Simulation summary

Hf2TaNb3N6 [P3m1], neutral missing Nb atom (V_Nb) (site 1 of 3), 48-atom simulation cell, with respect to the elemental phases / DFT (PBEsol) / defect formation energy 2.94 eV
RbSnInCl6 [P312], (11-20) surface, 10.6 Å film / r2SCAN meta-GGA / ionization energy 6.98 eV
FeCo4Ni7 [P-1], (001) surface plane, 12.0 Å thick film / BEEF-vdW / density of states within about 0.2 eV of the Fermi level 1.101 states/eV per atom / spin polarisation near the Fermi level -73.59 % / largest spin moment on one atom 2.756 μB
Fe6CoGe [P4/mmm], neutral Fe-on-Ge antisite, 32-atom cell / DFT (PBEsol) / mean outward shift of the defect site's first shell of neighbours -0.034 Å / largest shift of a host atom 0.034 Å
SnGe5 [P2_1], Sb substituting for Ge (Sb_Ge) (site 5 of 5), site fraction 1/20 / HSE06 hybrid DFT / substitution energy 0.43 eV
Cs2Pt3Te4 [Fmmm] / r2SCAN meta-GGA / volume 34.7 Å³/atom
CrAg8 [I4/mmm], (001) surface plane, 6.1 Å thick film / HSE06 hybrid DFT / spin polarisation near the Fermi level 16.62 % / largest spin moment on one atom 4.396 μB
Ta5W3 [Im-3m] / r2SCAN+D3(BJ)-ATM+SOC / volume 17.0 Å³/atom
CsKCd2P2 [P-3m1], neutral missing Cs atom (V_Cs), 24-site supercell / r2SCAN meta-GGA / mean outward shift of the defect site's first shell of neighbours 0.006 Å / largest shift of a host atom 0.102 Å
stannite Cu2HgGeS4 [I-42m] / DFT (PBEsol) / volume 19.6 Å³/atom; vs lab value: volume 19.84 Å³/atom (diffraction)
BaMgBiH [P4/nmm], (101) surface plane, 8.4 Å thick film / r2SCAN meta-GGA / electron affinity 3.13 eV
Ti8Nb2C7N [Pm], intermediate pair / HSE06 hybrid DFT (remark: doubtful: it includes the strain energy of another functional's geometry) / interaction energy of the pair (negative for attraction) 0.019 eV